compound & symmetry & case & functional & calculated E$_{gap}$ [eV] & observed \\
\hline
Na$_2$GeN$_2$ & #122 & - & HSE06 hybrid DFT & 2.9 & - \\
BaO$_2$H$_2$(O$_2$) & #15 & - & HSE06 hybrid DFT & 5.2 & - \\
Sc$_2$NiAl$_2$Si$_4$ & #139 & - & r2SCAN meta-GGA & 0.0 & - \\
TlAl$_2$F$_7$ & #51 & - & r²SCAN+rVV10 & 4.6 & - \\
BaCaSi & #62 & - & HSE06 hybrid DFT & 0.7 & - \\
NiMn2Cr2Se6 & P-31c & - & r2SCAN meta-GGA & 0.3 & - \\
CeU$_2$O$_6$ & #164 & - & r²SCAN+U & 0.0 & - \\
B$_2$O$_3$ & #146 & - & r2SCAN meta-GGA & 7.1 & B2O3 (phase not stated): band gap = 9.0 eV \\
TlPbBr$_2$Cl & #63 & - & r²SCAN+rVV10 & 3.0 & - \\
Na$_2$MgSe$_2$ & #12 & - & HSE06 hybrid DFT & 2.9 & - \\
β-NaFeO2-type MgSiN$_2$ & - & - & HSE06 hybrid DFT & 5.5 & band gap = 5.6 eV (X-ray emission and absorption) \\
KTaS$_3$ & #36 & - & HSEsol & 1.6 & - \\
KWSbO$_6$ & #36 & - & HSE06 hybrid DFT & 3.8 & - \\
Cu2SeS3 & Pm & - & r²SCAN+rVV10 & 0.0 & - \\
K$_2$ZnO$_2$ & #72 & start: r²SCAN & GW (G0W0 from r²SCAN) & 4.4 & - \\
LiBa2GaS4 & P21/m & - & HSE06 hybrid DFT & 3.1 & band gap = 3.54 eV (diffuse reflectance) \\